crystal	space group	system	functional	result
Cd2In2O5	R3m	-	DFT-r2SCAN	net magnetic moment 0.00 μB/atom
HfRhSi	Pnma	dilute Ga solute	DFT-r2SCAN	heat of solution of Ga -0.54 eV; heat of solution of Ga at saturation -0.01 eV; change of volume by one atom of Ga 2.7 Å³
InO	I4/mmm	-	DFT-r2SCAN	electronic permittivity by r2SCAN 5.25
Sc2GeO5	C2/c	-	r2SCAN+rVV10	bulk modulus 128 GPa
Mn2RhTe6	P-31m	-	DFT-r2SCAN	shear modulus 13 GPa; Young's modulus 34 GPa
Ba3Ru2O7	I4/mmm	pH: 7	a Pourbaix diagram (r2SCAN, with tabulated energies of ions and oxides)	driving force to decompose in water at pH 7 and 1.23 V 0.38 eV per atom; share of its atoms other than O and H that dissolve or leave as gas at pH 7 and 1.23 V 60 %; volume of the solids with oxygen that it turns into at pH 7 and 1.23 V, over its own 0.4
ScHf3Si4	Pm	-	DFT-r2SCAN	volume 17.1 Å³/atom
Ni2Si3	Pnma	-	DFT-r2SCAN	shear modulus 86 GPa; Young's modulus 216 GPa